Calculated properties

[r2SCAN meta-GGA] wolframite InTaO4: volume = 12.1 Å³ per atom; vs measured: volume 11.98 Å³/atom (diffraction)
[GGA-PBE] Ta2NbN3 [P-6], neutral Ta-on-Nb antisite, 36-atom cell: N(E) within ~0.4 eV of EF = 0.119 states/eV per atom
[DFT-LDA] WMoTe4 [C2/m] (remark: doubtful: it includes the strain energy of another functional's geometry): formation energy from the elements = -0.18 eV/atom
[MS2] LaTe2(100) slab [Pma2], 20.3 Å film: vacuum work function = 4.43 eV
[GGA-PBEsol] GaBSb₂ [P3m1], substitutional Zn impurity at the B site (site 1 of 2), sublattice concentration 1/18: N(E) within ~0.4 eV of EF = 0.101 states/eV per atom
[rev-vdW-DF2] MnFeCl4 [C2/m]: calculated band gap = 0.00 eV
[PET-MAD-S 1.6 (machine-learned potential)] PtAu2Cu9 [P-3m1] (remark: without LO-TO splitting): highest Γ-point phonon frequency = 223 cm^-1
[PET-OMat-S (machine-learned potential)] PtPdSi2 [P2_1/m]: frequency of the lowest Γ-point optical mode (negative values denote imaginary frequencies) = 45.08 cm^-1
[PET-MAD-S 1.6 (machine-learned potential)] TiPtSi2 [Pmn21]: volume = 14.3 Å³ per atom
[revPBE] CoNi2Si6(10-10) slab [P-3m1], 13.2 Å film (remark: doubtful): N(E) within ~0.2 eV of EF = 0.316 states/eV per atom
[r2SCAN meta-GGA] GeSi3C3Sn [P3m1], neutral Ge_{Si} (site 3 of 3), 32-atom cell, from the pure elements: ΔEf = 0.86 eV
[r2SCAN+D3(BJ)] β-Ge3N4 [P63/m], neutral N vacancy (site 2 of 2), 28-atom cell (remark: doubtful: the moment doesn't fit the electron count, so bands are partly filled on this k-mesh): M_tot per cell = 0.518 μ_B, maximum local spin moment = 0.035 μ_B
[HSE06 hybrid DFT] BN [Fmm2], two-dimensional (2D) nanosheet, 1 layer: ionization potential = 6.64 eV
[PBE+D2] ferroelectric NaNO2(100) slab, 8.9 Å film: CBM depth below vacuum = 3.11 eV
[RPBE] bcc Fe(001) slab, 5.7 Å film: vacuum work function = 3.25 eV; vs measured: work function 4.67 eV ((001) face)
[GGA-PBE] ordered Zn0.5Cd0.5Al2O4 [F-43m], neutral H_{i}, 28-atom cell (remark: doubtful): M_tot per cell = 0.124 μ_B, maximum local spin moment = 0.024 μ_B